First-principles data

Ti8CoGa2 (Immm) by r2SCAN -> volume per atom 16.2 Å3/atom
Sc2Pt2In (P4/mbm) by r2SCAN -> volume per atom 19.0 Å3/atom
CoZnGe (P4/nmm) by r2SCAN -> volume per atom 13.7 Å3/atom
Ti13Co8Al9 (R3m) by r2SCAN -> volume per atom 14.1 Å3/atom
YPtAl11 (C2/m) by r2SCAN -> volume per atom 16.9 Å3/atom
KDyMgCl6 (P-31c) by r2SCAN+rVV10 -> volume per atom 28.4 Å3/atom
Hg2AsCl2 (C2/m) by r2SCAN+rVV10 -> volume per atom 25.4 Å3/atom; vs experiment: volume = 25.18 Å³/atom (diffraction)
SrAu(SeO3)2 (C2/c) by r2SCAN -> volume per atom 16.6 Å3/atom
K2PbTeO6 (R3) by r2SCAN -> volume per atom 16.2 Å3/atom
Li2PuAt6 (P-31m) by r2SCAN+rVV10 -> volume per atom 38.5 Å3/atom
PdGeSe (Pca21) by r2SCAN -> volume per atom 18.7 Å3/atom
CsTl(SeO4)2 (R-3) by r2SCAN -> volume per atom 17.7 Å3/atom
MnPd3Cu2 (P-3m1) by r2SCAN -> volume per atom 13.8 Å3/atom
Ca2Rh3Ir (P63/mmc) by r2SCAN -> volume per atom 17.5 Å3/atom
Tm4Si2O7S3 (I41/amd) by r2SCAN -> volume per atom 13.9 Å3/atom; vs experiment: volume = 14.05 Å³/atom (diffraction)
V6CoAs (Pm-3) by r2SCAN -> volume per atom 12.8 Å3/atom